{"compound": "Au₂KP", "space_group": "I4̄2d", "method": "PET-OMat-S (machine-learned potential)", "energy of formation [eV/atom]": -0.42}
{"compound": "Ru₂MnSb", "space_group": "P4/mmm", "method": "PBEsol+DMFT", "largest lasting moment of a d shell in the paramagnet [μB]": 3.632, "largest instantaneous moment of a d shell [μB]": 3.784}
{"compound": "MnSeS", "space_group": "P3m1", "system": "superlattice period 1 + 1", "method": "PBEsol+DMFT", "calculated band gap [eV]": 0.00}
{"compound": "PbRh₅", "space_group": "Cmmm", "method": "PET-OMat-S (machine-learned potential)", "elastic Debye temperature [K]": 324.4}
{"compound": "CoCrGe", "space_group": "P6₃/mmc", "method": "PBEsol", "density of states within about 0.4 eV of the Fermi level [states/eV per atom]": 1.065, "spin polarisation near the Fermi level [%]": 26.64, "largest spin moment on one atom [μB]": 1.628}
{"compound": "KNaNb2O6", "space_group": "P4/mmm", "system": "1 + 1 superlattice", "method": "HSE06", "calculated band gap [eV]": 2.92}
{"compound": "W₂SiGe₃", "space_group": "Amm2", "method": "HSE06", "elastic Debye temperature [K]": 525.5}
{"compound": "GaIr", "space_group": "Pnma", "method": "LDA", "remark": "doubtful: it includes the strain energy of another functional's geometry", "energy of formation [eV/atom]": -0.27, "measured": "GaIr (Pm-3m): formation enthalpy = -86.6 kJ/mol (298 K, direct synthesis calorimetry)"}
{"compound": "FeLa₂Ba", "space_group": "R3m", "method": "MACE-MPA-0 (machine-learned potential)", "volume [Å³/atom]": 36.5}
{"compound": "PtGaNb₃Ta₃", "space_group": "R3", "system": "superlattice period 1 + 1", "method": "vdW-DF-cx", "remark": "doubtful: it includes the strain energy of another functional's geometry", "energy of formation [eV/atom]": -0.28}
{"compound": "beta-Cr2N", "space_group": "P-31m", "method": "LDA", "energy of formation [eV/atom]": -0.70, "measured": "formation enthalpy = -0.445 eV/atom (298.15 K, combustion calorimetry)"}
{"compound": "rock salt HgSe", "method": "CHGNet 0.3.0 (machine-learned potential)", "volume [Å³/atom]": 24.6, "measured": "HgSe (F-43m): volume = 27.98 Å³/atom (diffraction)"}
{"compound": "Pt2Mo-type Ni₂Mo", "space_group": "Immm", "method": "r2SCAN", "density of states within about 0.4 eV of the Fermi level [states/eV per atom]": 0.673, "shear modulus (Hill average) [GPa]": 102.3, "Young's modulus (Hill average) [GPa]": 270.9, "Poisson's ratio (Hill average)": 0.324, "longitudinal speed of sound in a polycrystal [km/s]": 6.317, "transverse speed of sound in a polycrystal [km/s]": 3.227}
{"compound": "fluorite CaF₂", "method": "HSE06+BSE", "binding energy of the lowest direct exciton [eV]": 1.420, "energy of the lowest bright exciton [eV]": 8.178, "refractive index at 589 nm with excitons": 1.574, "measured": "exciton binding energy = 1 eV (single crystal, from exciton peak to conduction band bottom, spectra accuracy about 0.6 eV, X-ray emission/quantum yield spectra), refractive index = 1.434 (average index)"}
{"compound": "SrH2S2", "system": "sheet, two layers, parallel, H over Sr", "method": "HSE06+D3", "lattice constant a [Å]": 4.640, "height between the outermost atoms [Å]": 11.80, "spacing of the two layers' centres [Å]": 6.388}
{"compound": "GaLaTe₂", "space_group": "Pmn2₁", "method": "PBEsol", "onset of strong absorption (10 per μm) [eV]": 1.528, "reflectance at 589 nm [%]": 51.09, "extinction coefficient at 589 nm": 2.029, "refractive index at 193 nm": 0.926, "extinction coefficient at 193 nm": 2.275}
{"compound": "ZnSnTe₂", "space_group": "P6₃mc", "method": "optPBE-vdW", "energy of formation [eV/atom]": -0.27}
{"compound": "Au₂Cu₂Cd₂Pd", "space_group": "Pmm2", "system": "superlattice period 1 + 1", "method": "PET-MAD-S 1.6 (machine-learned potential)", "shear modulus (Hill average) [GPa]": 27.15, "Young's modulus (Hill average) [GPa]": 74.73, "highest zone-centre vibration of the computed cell [cm⁻¹]": 189.1, "Poisson's ratio (Hill average)": 0.377, "longitudinal speed of sound in a polycrystal [km/s]": 3.443, "transverse speed of sound in a polycrystal [km/s]": 1.532}
{"compound": "RuAlMo₄N₂", "space_group": "P6̄m2", "system": "superlattice period 1 + 1", "method": "PBEsol", "energy of formation [eV/atom]": -0.33}
{"compound": "BiGaInCoLa", "space_group": "Pmmm", "system": "superlattice period 1 + 1", "method": "HSE06", "elastic Debye temperature [K]": 223.1}
{"compound": "NiCo₃", "space_group": "C2/m", "method": "LAK", "remark": "doubtful: it includes the strain energy of another functional's geometry", "energy of formation [eV/atom]": 0.05}
{"compound": "CaSrRb₂P₂", "space_group": "P4̄m2", "method": "PET-OMat-S (machine-learned potential)", "volume [Å³/atom]": 35.7}
{"compound": "ZnZr₂N", "space_group": "Cmcm", "method": "PBEsol", "energy of formation [eV/atom]": -1.15}
{"compound": "Sc₂LiNaS₄", "space_group": "P3m1", "system": "superlattice period 2 + 2", "method": "r2SCAN", "volume [Å³/atom]": 19.3}
{"compound": "Ni₂Pt₄CoMnFe₄", "space_group": "P4mm", "system": "superlattice period 1 + 1", "method": "HSE06", "remark": "doubtful: differences from other cells or methods may come from unequal k-meshes, smearings or other settings", "density of states within about 0.4 eV of the Fermi level [states/eV per atom]": 0.386, "spin polarisation near the Fermi level [%]": -43.21}
{"compound": "Sn₂Ta₂La", "space_group": "I4/mmm", "method": "r2SCAN", "lattice constant a [Å]": 4.252, "lattice constant c [Å]": 13.31, "density [g/cm³]": 10.19, "mean distance to the nearest neighbour [Å]": 2.939, "mean distance from Ta to its 8 nearest neighbours [Å]": 2.923}
{"compound": "AuCuAgI₂Br₂", "space_group": "P4̄", "system": "superlattice period 2 + 2", "method": "MACE-MPA-0 (machine-learned potential)", "remark": "doubtful: it relaxed to a cell whose proportions differ from the given one's by over 8%", "bulk modulus [GPa]": 11}
{"compound": "CuAuCs₂TeSe", "space_group": "Cm", "system": "superlattice period 1 + 1", "method": "PBEsol", "mean electron mass [m_e]": 0.31}
{"compound": "Ti3InN", "space_group": "Pm-3m", "method": "HSE06", "calculated band gap [eV]": 0.00}
{"compound": "AlGa₃Ba", "space_group": "I4mm", "method": "optB88-vdW", "density of states within about 0.4 eV of the Fermi level [states/eV per atom]": 0.299}
{"compound": "SnPb₂MgSe₄", "space_group": "C2/m", "method": "PBEsol", "calculated band gap [eV]": 0.22}
{"compound": "SnPbMg2Se2Te2", "space_group": "P3m1", "system": "1 + 1 superlattice", "method": "PBEsol", "hole mass (harmonic mean over directions) [m_e]": 0.556}